DFT results

Crystal & Space group & Case & Functional & Remark & Highest Γ-point phonon frequency [cm-1] & measured \\
\hline
ZrIr$_2$Co & P4/mmm, #123 & - & HSE06 & without LO-TO splitting & 230 & - \\
RbNa2Bi & Pmmn & - & WC & without LO-TO splitting & 178 & - \\
Ba$_2$Bi$_2$S$_7$ & Imma, #74 & - & MACE-MPA-0 (machine-learned potential) & without LO-TO splitting & 309 & - \\
Rb2SnH5F & I4mm & - & PET-MAD-S 1.6 (machine-learned potential) & without LO-TO splitting & 1612 & - \\
Cu$_2$HgGeSe$_3$Te & Cm, #8 & - & PET-MAD-S 1.6 (machine-learned potential) & without LO-TO splitting & 241 & - \\
cyclohexasulfur (S) & - & at 1.5 GPa & rev-vdW-DF2 & without LO-TO splitting & 434 & S (R-3) at ambient pressure: highest zone-centre phonon = 471 cm⁻¹ (183 K, Raman) \\
SrCd$_2$As$_2$ & P$\bar{3}$m1, #164 & under uniaxial strain of +1.6% in the [0001] direction, other dimensions fixed & r²SCAN & without LO-TO splitting & 163 & - \\
Mn$_7$Ni$_3$ & C2/m, #12 & - & GGA-PBEsol & not the ground state; doubtful; without LO-TO splitting & 289 & - \\
Ti$_2$ZnGa$_3$ & Cmmm, #65 & - & MACE-MPA-0 (machine-learned potential) & without LO-TO splitting & 228 & - \\
CS2 & P42/mnm & - & vdW-DF & without LO-TO splitting & 1483 & CS2 (Cmce): highest zone-centre phonon = 1530 cm⁻¹ (ATR infrared) \\
ZnMoO$_4$ & Cmcm, #63 & - & PET-OMat-S (machine-learned potential) & without LO-TO splitting & 863 & ZnMoO4 (P2/c): highest zone-centre phonon = 878 cm⁻¹ (powder, FT-Raman) \\
KAuC$_2$N$_2$ & R$\bar{3}$m, #166 & - & GGA-PBEsol & without LO-TO splitting & 2198 & KAuC2N2 (R-3): highest zone-centre phonon = 2176 cm⁻¹ (single crystal, 295 K, Raman) \\
In6Te2Se3S & P3m1 & - & r²SCAN+D3(BJ) & without LO-TO splitting & 247 & - \\
In3Al3S2Te4 & Cm & - & MACE-MPA-0+D3(BJ) (machine-learned potential) & without LO-TO splitting & 393 & - \\
Ta6W & R-3 & - & PET-OMAD-S (machine-learned potential) & without LO-TO splitting & 158 & - \\
HgTeSe$_2$ & C2/m, #12 & - & r²SCAN+D3(BJ) & without LO-TO splitting & 220 & - \\
SiCl$_2$F$_3$I & Cmce, #64 & at 1 GPa & r²SCAN+D3(BJ) & without LO-TO splitting & 1027 & - \\
SmSeF & P4/nmm & - & SevenNet-l3i5 (machine-learned potential) & without LO-TO splitting & 282 & - \\
Mg3CdHfO6 & R3m & - & PET-OMat-S (machine-learned potential) & without LO-TO splitting & 661 & - \\
CsCoS$_2$ & R3m, #160 & - & MACE-MPA-0 (machine-learned potential) & without LO-TO splitting & 316 & - \\
Au$_7$Ni & I4/mmm, #139 & - & HSE06 & without LO-TO splitting & 161 & - \\
monoclinic Cr1 La1 O4 & C2/c, No. 15 & - & MACE-MPA-0 (machine-learned potential) & without LO-TO splitting & 736 & - \\
MoNb$_5$Co$_4$Ni$_2$ & Imm2, #44 & - & PET-OMat-S (machine-learned potential) & without LO-TO splitting & 266 & - \\
KNaAl2Ge2 & P4mm & - & optB86b-vdW & without LO-TO splitting & 315 & - \\
MgPd$_5$Zn$_2$ & I4/mmm, #139 & - & PET-MAD-S 1.6 (machine-learned potential) & without LO-TO splitting & 251 & - \\
Sc$_2$SbTe & Pmmn, #59 & - & PET-OMAD-S (machine-learned potential) & without LO-TO splitting & 267 & - \\
ScFe$_2$CoC & P4/mmm, #123 & - & SevenNet-l3i5 (machine-learned potential) & without LO-TO splitting & 498 & - \\
Hf$_2$Zr$_4$RuSn$_2$ & Amm2, #38 & - & GGA-PBEsol & without LO-TO splitting & 208 & - \\
TaMoCo & P3m1, #156 & - & EAM (force field) & without LO-TO splitting & 229 & - \\
BaGdO$_6$I & P312, #149 & - & SevenNet-0 (machine-learned potential) & without LO-TO splitting & 618 & - \\
In5As2Sb3 & Imm2 & - & PET-OMAD-S (machine-learned potential) & without LO-TO splitting & 210 & - \\
Ca$_3$As$_2$ & P6$_3$/mmc, #194 & - & GGA-PBEsol & without LO-TO splitting & 280 & - \\